With r2SCAN, we obtain for Cu4MnS4 in I-42m a compression modulus of 82 GPa.
With r2SCAN+rVV10, we obtain for Sc2PdS in Cmcm a compression modulus of 111 GPa.
With r2SCAN, we obtain for RbPd5Sb3 in Cmcm a compression modulus of 86 GPa.
Calculations on CsMg4P3 in P4/mmm with r2SCAN yield a compression modulus of 33 GPa.
Calculations on BaSiN2 in Cmce with r2SCAN yield a compression modulus of 103 GPa.
Calculations on Hf3PtC in Cmcm with r2SCAN yield a compression modulus of 182 GPa.
Calculations on zircon-type GdVO4 with r2SCAN yield a compression modulus of 134 GPa. In experiments on GdVO4 (I41/amd), the bulk modulus is 114.6 GPa (powder, ultrasonic measurements).
Calculations on ordered Mg0.6Hg0.4Se in I-4m2 with r2SCAN+rVV10 yield a compression modulus of 52 GPa.
With r2SCAN, we obtain for Mn6Co5Ge in Cmmm a compression modulus of 108 GPa.
Calculations on Cu2CoO4 in Fd-3m with r2SCAN+U yield a compression modulus of 184 GPa.
With r2SCAN+rVV10, we obtain for Cd2GeS4 in I-4 a compression modulus of 40 GPa.
With r2SCAN, we obtain for K3AuSi4 in Pmmn a compression modulus of 24 GPa.
With r2SCAN, we obtain for NiCu2Zn in P4/mmm a compression modulus of 167 GPa.
Calculations on Y4Bi3Te in I4/mmm with PBEsol yield a compression modulus of 62 GPa.
With r2SCAN, we obtain for YPt5Al2 in I4/mmm a compression modulus of 190 GPa.
With r2SCAN, we obtain for Th5Rh2 in C2/c a compression modulus of 69 GPa.
Calculations on Ag4HfTe4 in I-42m with r2SCAN+rVV10 yield a compression modulus of 43 GPa.
With r2SCAN, we obtain for HfZnAl2 in Cmcm a compression modulus of 112 GPa.
With r2SCAN+rVV10, we obtain for Zn2Ge2As3P in C2 a compression modulus of 76 GPa.
Calculations on Sr2Al7Ge in P4mm with r2SCAN yield a compression modulus of 58 GPa.
Calculations on NaYIrO4 in P21/c with r2SCAN yield a compression modulus of 117 GPa.
Calculations on ZrTa2C2 in Immm with r2SCAN yield a compression modulus of 218 GPa.
With r2SCAN, we obtain for Lu2Te3 in Fddd a compression modulus of 36 GPa.
Calculations on Ag2HgSiSe4 in I-42m with r2SCAN yield a compression modulus of 53 GPa.
With PBEsol, we obtain for Ca3Ag4 in R-3 a compression modulus of 46 GPa.
With r2SCAN+rVV10, we obtain for matlockite PbClF a compression modulus of 60 GPa.
Calculations on MnOs in P-6m2 with r2SCAN yield a compression modulus of 211 GPa.
Calculations on Y6AlSi2 in P-62m with r2SCAN yield a compression modulus of 64 GPa.
With PBEsol, we obtain for Sr2Cu2ZnO2S2 in I4/mmm a compression modulus of 90 GPa.
Calculations on MgV8O20 in Pm with r2SCAN+rVV10 yield a compression modulus of 58 GPa.
With r2SCAN, we obtain for In3Ga5O12 in Ia-3d a compression modulus of 169 GPa.
Calculations on InSb-I with r2SCAN+rVV10 yield a compression modulus of 46 GPa. In experiments on it, the bulk modulus is 46 GPa (zincblende).